Computed values

Fe4MgCaO8 in R3m, No. 160 by PBE+U => calculated band gap 1.20 eV
HfZnO3 in R3c, No. 161, under biaxial strain of +1% in the (11-20) plane by PBE => calculated band gap 3.32 eV
CuLi2S2 in P-4m2, No. 115, P-4m2 configuration, 100% heteroatomic pairs by PET-OMAD-S (machine-learned potential) => volume 16.8 Å³/atom
Ta7W in P2/m, No. 10 by EAM (force field) => volume 17.7 Å³/atom
Cu4SbAs in P4mm, +2% uniaxial strain along [100] by PBEsol => density of states within about 0.2 eV of the Fermi level 0.316 states/eV per atom, energy relative to the unstrained cell 2.049 meV/atom, uniaxial stress, positive in tension 2.265 GPa
SnSi5C4Ge2 in P3m1 by r2SCAN => density of states within about 0.4 eV of the Fermi level 0.124 states/eV per atom
SnPtSe4, sheet, +2.4% biaxial strain in its plane by PBE => ionization energy 5.66 eV
MoWSe2Te2 in P-6m2, No. 187 by rVV10 => formation energy -0.29 eV/atom
InScSi2O7 in C2, No. 5 by GW (G0W0@PBE) => calculated smallest direct gap 5.537 eV
W2Ta in I4/mmm, No. 139 by EAM (force field) => volume 16.4 Å³/atom
CrNaO2 in C2/m, No. 12 by r2SCAN => mean electron effective mass 1.60 m_e
CuI, isolated sheet by rSCAN => ionization energy 4.98 eV
SnPbTe2 in P4/mmm, No. 123 by PW91 => shear modulus (Hill average) 26.17 GPa, Young's modulus (Hill average) 64.71 GPa, elastic constant C11 74.34 GPa, elastic constant C12 43.47 GPa, elastic constant C13 4.92 GPa, elastic constant C33 113.1 GPa
NiAs-type MoN by PET-OMat-S (machine-learned potential) => volume 10.0 Å³/atom; vs expt.: MoN (P63mc): volume = 10.01 Å³/atom (diffraction)
V3HfSi8 in Amm2, No. 38, -1.5% uniaxial deformation along [001] by PET-OMat-S (machine-learned potential) => energy relative to the unstrained cell 1.654 meV/atom, uniaxial stress, positive in tension -2.593 GPa
ordered GeS0.5Se0.5 in R-3m, No. 166 by PET-MAD-S 1.6 (machine-learned potential) => shear modulus (Hill average) 35.82 GPa, Young's modulus (Hill average) 88.96 GPa, elastic constant C11 102.9 GPa, elastic constant C12 26.95 GPa, elastic constant C13 42.63 GPa, elastic constant C33 86.68 GPa